Formula & Space group & Case & Functional & Remark & Theoretical band gap [eV] & observed \\
\hline
21H-silicon carbide & - & +2% biaxial strain in the (0001) plane, other dimensions held & hybrid DFT (HSE06) & - & 2.41 & unstrained SiC (3C): band gap = 2.3 eV (indirect; same value listed for 0 K and room temperature) \\
C₈H₆Se₂ & P2₁/c & at 2 GPa & B1WC & - & 3.19 & - \\
ordered Sn₀.₅Ge₀.₁₂₅Si₀.₃₇₅ & P3m1 & - & WC & - & 0.00 & - \\
C₄H₉P₇ & P2₁/m & - & DFT (LDA) & - & 0.00 & - \\
zircon-type scandium vanadate & - & +3% biaxial strain in the (001) plane, other dimensions held & DFT (PBEsol) & - & 2.60 & unstrained ScVO4 (I41/amd): optical gap = 3.49 eV (77 K, lowest band of the luminescence excitation spectrum) \\
Co₆RuNi & Pmm2 & - & DFT (r2SCAN) & - & 0.00 & - \\
Fe₄O₅ & Cmcm & - & rev-vdW-DF2 & not the ground state & 0.00 & - \\
ordered Hf₀.₅Zr₀.₂₅Ti₀.₂₅O₂ & C2/m & +1.5% biaxial strain in the (001) plane, other dimensions held & DD-r²SCANH & - & 4.48 & - \\